Crystal	Symmetry	Case	Method	Remark	Result	experimental value
Ti5Nb	Pmmm	-	optB88-vdW	doubtful: it relaxed to a cell whose proportions differ from the given one's by over 8%	energy of formation 0.08 eV/atom	-
HfZrO4	Pc	-	DFT (PBEsol)	-	hole mass (harmonic mean over directions) 1.918 m_e	-
HfZrC2	R-3m	-	AM05	-	density of states within about 0.2 eV of the Fermi level 0.151 states/eV per atom; mean Fermi velocity 5.799 10⁵ m/s	-
gallium nitride (GaN)	P63/mmc	at 1.5 GPa	r2SCAN+rVV10	-	elastic constant C11 464.3 GPa; elastic constant C12 228.2 GPa; elastic constant C13 10.25 GPa; elastic constant C33 48.60 GPa; elastic constant C44 -5.42 GPa	-
indium bismuthide (InBi)	P4/nmm	uniaxially strained by -1.2% along [001]	DFT (PBE)	-	volume 31.1 Å³/atom	unstrained InBi (P4/nmm): volume = 29.88 Å³/atom (diffraction)
Ti4C3N	R-3m	+0.75% biaxial strain in the (0001) plane	DFT (PBE)	-	strain normal to the (0001) plane -0.358 %	-
Sc2TaNbO8	Immm	-	DFT (PBEsol)	-	calculated smallest direct gap 2.291 eV	-
ordered Sc0.75In0.25N	C2/c	-	PET-MAD-S 1.6+D3(BJ) (machine-learned potential)	-	volume 11.5 Å³/atom	-
Hf3SiO8	P2/m	-	DFT (PBEsol)	doubtful	mean distance to the nearest neighbour 1.946 Å; lattice constant c 9.350 Å; mean distance from the Hf site to its 6 nearest neighbours 2.063 Å	-
211 MAX phase Nb2AlC	-	at 3 GPa	DFT (PBEsol)	-	calculated band gap 0.00 eV	Nb2AlC (MAX phase, P63/mmc) at ambient pressure: band gap = 0 eV (a metal, no gap)
Ga3AsSb2	Imm2	ε_biax = +2.4% in the (001) plane	DFT (PBEsol)	-	lattice constant a 4.333 Å; lattice constant b 12.97 Å; lattice constant c 5.820 Å; density 5.355 g/cm³; mean distance to the nearest neighbour 2.550 Å; shortest distance from As to its first shell of neighbours 2.488 Å	-
Sn2CdZnO4	P4/mmm	-	SevenNet-0 (machine-learned potential)	-	volume 14.3 Å³/atom	-